## orthorhombic V2MoO8 (Cmm2, orthorhombic)
DFT (r2SCAN) results
lattice constant a: 3.641 Å
lattice constant b: 19.15 Å
density: 3.745 g/cm³
mean distance to the nearest neighbour: 1.719 Å
experiment: a = 3.62, b = 19.4, c = 4.13 Å (diffraction, on the paper's own axes)

## rutile iridium oxide
DFT (r2SCAN) results
volume: 10.6 Å³/atom
experiment: volume = 10.68 Å³/atom (diffraction)

## CsCl-type RhIn
TM results
density of states within about 0.4 eV of the Fermi level: 0.509 states/eV per atom

## tetragonal CaNiAuSi2 (I-4m2, tetragonal)
DFT (r2SCAN) results
formation energy: -0.53 eV/atom

## PtRhB2 (I-4m2), at 1.5 GPa
DFT (r2SCAN) results
density of states within about 0.2 eV of the Fermi level: 0.446 states/eV per atom
mean Fermi velocity: 5.079 10⁵ m/s

## cubic NiGaP (F-43m, cubic)
RPA@r2SCAN results
formation energy: -0.27 eV/atom

## monoclinic NbPtGe (P2_1/m, monoclinic)
DFT (PBEsol) results
volume: 15.9 Å³/atom

## tetragonal Mg2ZnO3 (I4/mmm, tetragonal), -0.8% strain applied along the [001] axis
DFT (PBEsol) results
energy relative to the unstrained cell: 0.502 meV/atom
uniaxial stress, positive in tension: -1.829 GPa

## trigonal CdTiWO6 (P312, trigonal)
hybrid DFT (HSE06) results
calculated smallest direct gap: 4.261 eV

## ScYO3 (P21/m)
DFT (r2SCAN) results
calculated band gap: 3.73 eV
experiment: ScYO3 (amorphous): band gap = 6.0 eV (film)

## tetragonal Mg2La3In (P4/mmm, tetragonal)
hybrid DFT (HSE06) results
remark: doubtful: the average over energy may be far from the value at the Fermi level itself, and can even change the other way
density of states within about 0.2 eV of the Fermi level: 0.932 states/eV per atom

## trigonal K3H2F (P-3m1, trigonal)
DFT (r2SCAN) results
volume: 21.0 Å³/atom